{"compound": "hexagonal tantalum disulphide", "space_group": "P6_3/mmc", "method": "DFT (r2SCAN)", "remark": "the magnetic order is undecided", "largest atomic moment [μB]": 0.33, "magnetisation [T]": 0.14, "size of the spin polarisation at Fermi level [%]": 55, "lead of parallel spins over the best other order [meV per magnetic atom]": 1.4}
{"compound": "epsilon-iron sesquioxide", "method": "r2SCAN+U", "largest atomic moment [μB]": 3.90, "magnetisation [T]": 0.00, "lead of parallel spins over the best other order [meV per magnetic atom]": -234, "experimental value": "Fe2O3 (Pna21): ordered moment = 3.7 μB (nanostructure, for Fe, neutron powder diffraction at 200 K), saturation moment per atom = 0.09378 μB (nanostructure, 5 K, SQUID magnetometry)"}
{"compound": "cubic tricobalt tetraoxide", "method": "r2SCAN+U", "largest atomic moment [μB]": 2.45, "magnetisation [T]": 0.00, "lead of parallel spins over the best other order [meV per magnetic atom]": -17, "experimental value": "ordered moment = 3.26 μB (spinel, powder, for Co, 4.2 K, neutron diffraction)"}
{"compound": "trigonal zirconium(I) chloride", "space_group": "P-3m1", "method": "r2SCAN+rVV10", "remark": "the magnetic order is undecided", "largest atomic moment [μB]": 0.07, "magnetisation [T]": 0.04, "size of the spin polarisation at Fermi level [%]": 39, "lead of parallel spins over the best other order [meV per magnetic atom]": 3}
{"compound": "L21 Rh2MnGe", "method": "DFT (r2SCAN)", "largest atomic moment [μB]": 3.87, "magnetisation [T]": 1.06, "size of the spin polarisation at Fermi level [%]": 83, "lead of parallel spins over the best other order [meV per magnetic atom]": 48, "experimental value": "saturation moment per atom = 1.155 μB (saturation magnetisation)"}
{"compound": "monoclinic iron monogermanide", "space_group": "C2/m", "method": "DFT (r2SCAN)", "largest atomic moment [μB]": 2.55, "magnetisation [T]": 0.93, "size of the spin polarisation at Fermi level [%]": 23, "lead of parallel spins over the best other order [meV per magnetic atom]": 29, "experimental value": "ordered moment = 0.8 μB (monoclinic (CoGe type), for Fe, 20 K, 2c site, average over incommensurate modulation); FeGe (cubic B20, P213): saturation moment per atom = 0.5 μB"}
{"compound": "orthorhombic Ge1 Mo1 Ru1", "space_group": "Pnma", "method": "DFT (r2SCAN)", "largest atomic moment [μB]": 0.87, "magnetisation [T]": 0.00, "size of the spin polarisation at Fermi level [%]": 0.0, "lead of parallel spins over the best other order [meV per magnetic atom]": -26}
{"compound": "tetragonal As5 Sr2 Y5", "space_group": "I4/mmm", "method": "DFT (r2SCAN)", "largest atomic moment [μB]": 0.03, "magnetisation [T]": 0.02, "size of the spin polarisation at Fermi level [%]": 46}
{"compound": "Fe3GaH", "space_group": "Pm-3m", "method": "DFT (r2SCAN)", "largest atomic moment [μB]": 2.41, "magnetisation [T]": 1.73, "size of the spin polarisation at Fermi level [%]": 5, "lead of parallel spins over the best other order [meV per magnetic atom]": 141}
{"compound": "orthorhombic B1 V1 Zn1", "space_group": "Cmcm", "method": "DFT (r2SCAN)", "remark": "the magnetic order is undecided", "largest atomic moment [μB]": 0.36, "magnetisation [T]": 0.16, "size of the spin polarisation at Fermi level [%]": 6, "lead of parallel spins over the best other order [meV per magnetic atom]": 0.0}
{"compound": "tetragonal Gd1 H8 W1", "space_group": "I4mm", "method": "DFT (r2SCAN)", "largest atomic moment [μB]": 6.95, "magnetisation [T]": 1.08, "lead of parallel spins over the best other order [meV per magnetic atom]": 4.5}
{"compound": "monoclinic Co2 Fe1 O6", "space_group": "C2/m", "method": "DFT (r2SCAN)", "remark": "the magnetic order is undecided", "largest atomic moment [μB]": 1.93, "magnetisation [T]": 0.00, "size of the spin polarisation at Fermi level [%]": 0.0, "lead of parallel spins over the best other order [meV per magnetic atom]": -2.2}
{"compound": "tetragonal Cu1 Mn1 Se2 Tl1", "space_group": "I-4m2", "method": "DFT (r2SCAN)", "largest atomic moment [μB]": 4.06, "magnetisation [T]": 0.00, "lead of parallel spins over the best other order [meV per magnetic atom]": -140}
{"compound": "trigonal Co3 Mn1 Sn1 V1", "space_group": "P-3m1", "method": "DFT (r2SCAN)", "largest atomic moment [μB]": 3.45, "magnetisation [T]": 1.06, "size of the spin polarisation at Fermi level [%]": 100, "lead of parallel spins over the best other order [meV per magnetic atom]": 19}
{"compound": "thortveitite-type manganese(II) diarsenate", "method": "r2SCAN+rVV10", "largest atomic moment [μB]": 4.17, "magnetisation [T]": 0.00, "lead of parallel spins over the best other order [meV per magnetic atom]": -13}
{"compound": "hexagonal Cr2 N3 V1", "space_group": "P-62m", "method": "DFT (r2SCAN)", "remark": "the magnetic order is undecided", "largest atomic moment [μB]": 0.73, "magnetisation [T]": 0.31, "size of the spin polarisation at Fermi level [%]": 36, "lead of parallel spins over the best other order [meV per magnetic atom]": 3}
{"compound": "cubic Br6 Cr1 Cs2 In1", "space_group": "Fm-3m", "method": "DFT (r2SCAN)", "largest atomic moment [μB]": 3.03, "magnetisation [T]": 0.00, "lead of parallel spins over the best other order [meV per magnetic atom]": -30.5}
{"compound": "trigonal Br1 La1 Ru1", "space_group": "P-3m1", "method": "r2SCAN+rVV10", "remark": "the magnetic order is undecided", "largest atomic moment [μB]": 0.43, "magnetisation [T]": 0.06, "size of the spin polarisation at Fermi level [%]": 29, "lead of parallel spins over the best other order [meV per magnetic atom]": 0.0}
{"compound": "orthorhombic K2 Sn1 Te2", "space_group": "Immm", "method": "r2SCAN+rVV10", "remark": "the magnetic order is undecided", "largest atomic moment [μB]": 0.20, "magnetisation [T]": 0.04, "size of the spin polarisation at Fermi level [%]": 34, "lead of parallel spins over the best other order [meV per magnetic atom]": 1}
{"compound": "orthorhombic Ac1 In1 La2", "space_group": "Cmcm", "method": "r2SCAN+rVV10", "remark": "the magnetic order is undecided", "largest atomic moment [μB]": 0.12, "magnetisation [T]": 0.05, "size of the spin polarisation at Fermi level [%]": 11, "lead of parallel spins over the best other order [meV per magnetic atom]": 2}
{"compound": "FeCoAlSi", "space_group": "F-43m", "method": "DFT (r2SCAN)", "largest atomic moment [μB]": 0.65, "magnetisation [T]": 0.00, "size of the spin polarisation at Fermi level [%]": 0.0, "lead of parallel spins over the best other order [meV per magnetic atom]": -19}
{"compound": "hexagonal europic chloride", "method": "r2SCAN+rVV10", "largest atomic moment [μB]": 6.24, "magnetisation [T]": 0.71, "lead of parallel spins over the best other order [meV per magnetic atom]": 3}
{"compound": "tetragonal Mg1 N2", "space_group": "I4/mmm", "method": "DFT (r2SCAN)", "remark": "the magnetic order is undecided", "largest atomic moment [μB]": 0.18, "magnetisation [T]": 0.30, "size of the spin polarisation at Fermi level [%]": 13, "lead of parallel spins over the best other order [meV per magnetic atom]": 1}
{"compound": "ThRu2", "space_group": "Fd-3m", "method": "DFT (r2SCAN)", "remark": "the magnetic order is undecided", "largest atomic moment [μB]": 0.24, "magnetisation [T]": 0.09, "size of the spin polarisation at Fermi level [%]": 48}
{"compound": "Cr2Se2ICl", "space_group": "Pmm2", "method": "r2SCAN+rVV10", "remark": "the magnetic order is undecided", "largest atomic moment [μB]": 2.89, "magnetisation [T]": 0.48, "lead of parallel spins over the best other order [meV per magnetic atom]": 0.0}
{"compound": "cubic As1 Mn1 Zr1", "space_group": "F-43m", "method": "DFT (r2SCAN)", "largest atomic moment [μB]": 2.55, "magnetisation [T]": 0.43, "size of the spin polarisation at Fermi level [%]": 100, "lead of parallel spins over the best other order [meV per magnetic atom]": 16}
{"compound": "tetragonal Bi1 Li1 Mn1", "space_group": "P4/nmm", "method": "r2SCAN+rVV10", "largest atomic moment [μB]": 4.12, "magnetisation [T]": 0.00, "lead of parallel spins over the best other order [meV per magnetic atom]": -260}
{"compound": "hexagonal Ac3 I1", "space_group": "P-6m2", "method": "DFT (r2SCAN)", "largest atomic moment [μB]": 0.13, "magnetisation [T]": 0.00, "size of the spin polarisation at Fermi level [%]": 0.0, "lead of parallel spins over the best other order [meV per magnetic atom]": -8}
{"compound": "Li5Mn2O2F5", "space_group": "I4/mmm", "method": "r2SCAN+U", "largest atomic moment [μB]": 4.14, "magnetisation [T]": 0.00, "lead of parallel spins over the best other order [meV per magnetic atom]": -74}
{"compound": "tetragonal Br6 Cr1 Cs2 Mn1", "space_group": "I4/mmm", "method": "r2SCAN+U+rVV10", "largest atomic moment [μB]": 4.50, "magnetisation [T]": 0.34, "lead of parallel spins over the best other order [meV per magnetic atom]": 5}
{"compound": "L12 Mn3Pt", "method": "DFT-PBE", "largest atomic moment [μB]": 2.95, "magnetisation [T]": 0.33, "size of the spin polarisation at Fermi level [%]": 13, "lead of parallel spins over the best other order [meV per magnetic atom]": -262, "experimental value": "ordered moment = 3 μB (cubic, for Mn, 77 K)"}
{"compound": "rhombohedral B6 Ce1 Co6 Ni6", "space_group": "R-3m", "method": "DFT (r2SCAN)", "largest atomic moment [μB]": 0.70, "magnetisation [T]": 0.17, "size of the spin polarisation at Fermi level [%]": 39}